{"formula": "Ba3SiO", "sg": "Imma", "case": "at 6 GPa", "xc": "r²SCAN+D4", "remark": "doubtful: the gap is so narrow that the bands may be crossed or inverted", "computed band gap [eV]": 0.09, "measured": "Ba3SiO (orthorhombic inverse perovskite, Pnma) at ambient pressure: band gap = 0.62 eV (ceramic, 300 K, diffuse reflectance)"}
{"formula": "GaAl3P3Sb", "sg": "Amm2", "xc": "r²SCAN+SOC", "computed band gap [eV]": 0.67}